Simulation summary

K2P4S11 (space group C2) by HSE06 hybrid DFT -> theoretical direct band gap 3.46 eV
lithium barium manganese oxide (LiBaMnO3) (space group Cmcm) by r2SCAN+U -> cell volume per atom 12.8 Å^3/atom
lithium scandium titanium oxide (LiScTiO4) (space group Ima2) by r2SCAN meta-GGA -> ρ 3.43 g/cm³, cohesion energy 6.36 eV atom⁻¹
Cr2PSe3Br3 (space group Cc) by DFT (PBE) -> cell volume per atom 26.3 Å^3/atom
zinc cobalt selenide (ZnCo2Se4) (space group Fd-3m) by HSE06 hybrid DFT -> theoretical bandgap 1.08 eV
sodium ruthenium hydride (Na3RuH7) (space group Imm2) by r2SCAN meta-GGA -> E_form -0.31 eV atom⁻¹
Mg2PN3 (space group Cmc21) by HSE06 hybrid DFT -> magnetization M 0.00 μB per atom
Sr2CoGaO5 (space group P1) by r2SCAN+U -> cell volume per atom 13.2 Å^3/atom
Sc2Ti2B5C (space group P-3m1) by r2SCAN meta-GGA -> ρ 4.05 g/cm³, formation energy with respect to competing phases 27 meV atom⁻¹, cohesion energy 6.53 eV atom⁻¹, density of states at the Fermi energy 0.29 per eV per atom
Cr2SeS2 (space group P-1) by r2SCAN meta-GGA -> cell volume per atom 18.2 Å^3/atom
β-platinous iodide by HSE06 hybrid DFT -> theoretical bandgap 2.07 eV
lithium nickel nitride (Li5Ni3N3) (space group P-62m) by r2SCAN meta-GGA -> ρ 3.36 g/cm³, formation energy with respect to competing phases -45 meV atom⁻¹, cohesion energy 3.70 eV atom⁻¹, density of states at the Fermi energy 0.30 per eV per atom
iron tantalum vanadium oxide (FeTaV2O8) (space group Cm) by r2SCAN+U -> largest atomic magnetic moment 3.90 μ_B, net magnetization 0.00 T, energy by which FM order is favored over the best competing order -28 meV per magnetic atom
cesium lanthanum chloride (CsLa2Cl5) (space group I4/mcm) by r2SCAN meta-GGA -> cell volume per atom 30.5 Å^3/atom
EuB2O3F2 (space group P321) by HSE06+D3 -> theoretical bandgap 5.26 eV
CsSnAsSe3 (space group R3m) by r2SCAN+rVV10 -> E_form -0.58 eV atom⁻¹
HSi2O3Cl (space group P1) by optB86b-vdW -> ρ 1.97 g/cm³, formation energy with respect to competing phases 31 meV atom⁻¹
BaSrZrO4 (space group C2/m) by r2SCAN meta-GGA -> E_form -3.38 eV atom⁻¹
magnesium copper silicide (MgCuSi) (space group P4/nmm) by r2SCAN meta-GGA -> cell volume per atom 15.7 Å^3/atom
Co3Fe2O5(OH)5 (space group P1) by r2SCAN+rVV10 -> theoretical direct band gap 1.04 eV
Ni2O3 (space group R-3) by HSE06 hybrid DFT -> cell volume per atom 9.0 Å^3/atom
NbTeSCl2 (space group Cm) by r2SCAN meta-GGA -> theoretical difference between the minimum direct gap and the fundamental band gap of the freestanding monolayer 0.00 eV, IP of the freestanding monolayer 5.47 eV, vacuum level offset ΔE_vac between the two sides of an isolated layer 0.73 eV, theoretical Eg(monolayer) − Eg(bulk) 0.22 eV, net sheet magnetisation of a free-standing layer 0 μB per nm²
barium lanthanum cobalt oxide (BaLa2CoO5) (space group I4/mcm) by r2SCAN meta-GGA -> largest atomic magnetic moment 2.33 μ_B, net magnetization 0.00 T, energy by which FM order is favored over the best competing order -1 meV per magnetic atom
cesium iron fluoride (Cs2FeF5) (space group P4/mmm) by a learned potential, harmonic, on a structure that the potential relaxed and DFT didn't -> lowest Γ-point optical phonon frequency from a machine-learned potential (negative if imaginary) 54 cm^-1, highest zone-centre mode wavenumber from an ML force field neglecting LO/TO splitting 505 cm^-1, lowest cell-doubling zone-boundary phonon frequency (MLIP, imaginary modes shown as negative) 12 cm^-1, imaginary soft-mode frequency from an ML potential (most negative value, 0 if none) 0 cm^-1, highest phonon wavenumber calculated with a machine-learning force field 556 cm^-1, average vibrational frequency calculated with a machine-learned force field 217 cm^-1
HgPt2Se3 (space group P-3m1) by r2SCAN meta-GGA -> E_form -0.43 eV atom⁻¹
cobalt(IV) oxide (CoO2) (space group P-4m2) by r2SCAN+U+rVV10 -> magnetization M 0.00 μB per atom
copper germanium sulphide (Cu2GeS3) (space group Cmc21) by r2SCAN meta-GGA -> E_form -0.40 eV atom⁻¹ [measured: Cu2GeS3 (Cc): formation enthalpy -213.7 kJ/mol (298 K, EMF with Cu4RbCl3I2 solid electrolyte)]
barium bismuth nickel oxide (Ba2BiNiO6) (space group R-3m) by r2SCAN+U -> cell volume per atom 14.8 Å^3/atom
KFeI4 (space group P4/nbm) by r2SCAN+rVV10 -> ρ 4.05 g/cm³, cohesion energy 2.70 eV atom⁻¹
chromium vanadium oxide (CrV2O7) (space group P-1) by r2SCAN meta-GGA -> E_form -2.35 eV atom⁻¹
sodium lithium barium telluride (Na2Li2BaTe3) (space group P4mm) by r2SCAN meta-GGA -> E_form -1.33 eV atom⁻¹
CeMnNi4 (space group F-43m) by r2SCAN meta-GGA -> E_form -0.31 eV atom⁻¹